Calculated properties

Within OFR2, C₇H₇ClO₄ (P1̄, triclinic) (remark: doubtful) is found to have a harmonic mean of the directional hole effective masses of 5.172 m₀.
Au5 Cu4 Pd1 (Cmmm, orthorhombic) was studied in r2SCAN, where its a equals 4.010 Å, its cell length b equals 18.53 Å, its c equals 4.003 Å, its mass per unit volume equals 15.03 g/cc and its mean nearest-neighbour (NN) spacing equals 2.663 Å.
Within TASK, Ba1 S3 Sr2 (C2/m, monoclinic) is found to have a calculated band gap of 3.8 eV.
YScNb3C4 (Cm) (+2.4% biaxial strain in the (001) plane) was studied in PBEsol, where its volume equals 14 Å³/atom.
Within rMS-RPBEl, C₅H₁₃O₃P (P2₁/c, monoclinic) (under 1 GPa pressure) (remark: doubtful) is found to have a CBM effective mass of 1.70 m₀.
Within HSE06, Bi1 Cu1 O2 (P6₃/mmc, hexagonal) is found to have a heat of formation of -0.8 eV atom⁻¹.
Within r2SCAN, Ca1 N2 O8 Zr1 (P3̄, trigonal) (remark: doubtful: two programs disagree under PBEsol) is found to have a CBM effective mass of 4.02 m₀.
Cs1 Hg2 Te4 Tl1 (I222, orthorhombic) was studied in PET-OMat-S (machine-learned potential), where its bulk modulus equals 8 GPa.
Hf3 Si4 Ta3 (Amm2, orthorhombic) was studied in LDA, where its calculated band gap equals 0.0 eV.
Au1 Pd3 (Cmmm, orthorhombic) (under 6 GPa pressure) was studied in PBEsol, where its mean density of states in a window of roughly ±0.2 eV centred on E_F equals 1.447 states/eV per atom and its mean Fermi velocity ⟨v_F⟩ equals 2.854 10⁵ m/s.
Within rev-vdW-DF2, Hf1 S2 Se2 W1 (P3m1, trigonal) is found to have a heat of formation of -1.0 eV atom⁻¹.
Ag2InGaS4 (I-42m) was studied in HSE06, where its calculated band gap equals 1.6 eV.
O10 Sn3 Sr4 (I4/mmm, tetragonal) ((100)-plane biaxial strain: +0.8%) was studied in MN15-L, where its calculated E_g (direct) equals 3.487 eV.
Within PBEsol, As2 Co5 Y2 (P4/mmm, tetragonal) is found to have a mean density of states in a window of roughly ±0.2 eV centred on E_F of 0.762 states/eV per atom, a spin polarisation of the electronic states near the Fermi level of -29.69 %, a modulus of rigidity (Hill average) of 66.85 GPa, an aggregate Young's modulus Y (VRH) of 172.8 GPa, a C11 of 232.2 GPa and a C12 of 75.56 GPa.
Within rVV10, Ge1 S2 (P4₂/nmc, tetragonal) (under 1 GPa pressure) is found to have a harmonic mean of the directional hole effective masses of 1.260 m₀.
N1 Pd1 V3 (Pm3̄m, cubic) was studied in r2SCAN (remark: without LO-TO splitting), where its highest Γ-point phonon frequency equals 715 cm-1.
Within LDA, As5 Ga6 P1 (C2, monoclinic) is found to have a harmonic mean of the directional hole effective masses of 0.063 m₀.
BiPTe (Pnma) was studied in PET-MAD-S 1.6 (machine-learned potential), where its bulk modulus equals 25 GPa.
Al4 As1 In2 N5 (P3m1, trigonal) was studied in r2SCAN, where its volume equals 14 Å³/atom.
C1 Co1 Sc1 (P4₂/mmc, tetragonal) (in the ferromagnetic phase) was studied in r²SCAN-L (remark: doubtful), where its net spin moment equals 0.2 μB/atom.
Be1 Se2 Te1 Zn2 (P3m1, trigonal) ((101̄0)-plane biaxial strain: +1.5%) was studied in HSE06, where its calculated band gap equals 1.5 eV.
Al5 As2 N1 Sb2 (Cm, monoclinic) was studied in r2SCAN, where its a equals 6.867 Å, its cell length b equals 4.096 Å, its c equals 16.55 Å, its mass per unit volume equals 3.908 g/cc, its mean nearest-neighbour (NN) spacing equals 2.312 Å and its conventional-cell β equals 98.13 °.
Al2 In2 S1 Te3 (P3m1, trigonal) was studied in rev-vdW-DF2, where its calculated E_g (direct) equals 0.396 eV.
Ba3 O4 Pb1 (Cmmm, orthorhombic) was studied in PBEsol, where its volume equals 20 Å³/atom.
Within r2SCAN, Mn1 N3 Sr3 (P6₃/m, hexagonal) (in the ferromagnetic phase) is found to have a mean density of states in a window of roughly ±0.4 eV centred on E_F of 0.406 states/eV per atom, a spin polarisation of the electronic states near the Fermi level of 64.46 % and a highest spin moment of any atom of 1.382 Bohr magnetons.
Cd1 O3 Ti1 (Pnma, orthorhombic) (under uniaxial strain of +1.6% in the [001] direction) was studied in evGW0@r²SCAN, where its calculated E_g (direct) equals 3.868 eV and its median optical transition energy equals 7.104 eV. In experiments on unstrained Cd1 O3 Ti1 (Pnma), the band gap is 2.8 eV (powder, diffuse reflectance).
La2OS2 (P4/nmm) was studied in r2SCAN (remark: doubtful: it includes the strain energy of another functional's geometry), where its heat of formation equals -2.9 eV atom⁻¹.
I1 Na1 O2 (C2/c, monoclinic) was studied in PBEsol, where its CBM effective mass equals 0.55 m₀.
Within LDA, PbCd2STe2 (Imm2) (+0.5% biaxial strain in the (001) plane) is found to have a calculated band gap of 0.9 eV.
Within r²SCAN+D3(BJ), ScSe5 (Cmcm) is found to have an a of 3.536 Å, a cell length b of 14.30 Å, a c of 12.22 Å, a mass per unit volume of 4.729 g/cc and a mean nearest-neighbour (NN) spacing of 2.516 Å.
Within PBEsol, Al1 Ge2 Ni7 (I4/mmm, tetragonal) ((001)-plane biaxial strain: +1.5%) is found to have a volume of 12 Å³/atom.
Within PBEsol, Al6 Hf1 Zn2 Zr3 (R3m, rhombohedral) is found to have a mean density of states in a window of roughly ±0.4 eV centred on E_F of 0.509 states/eV per atom.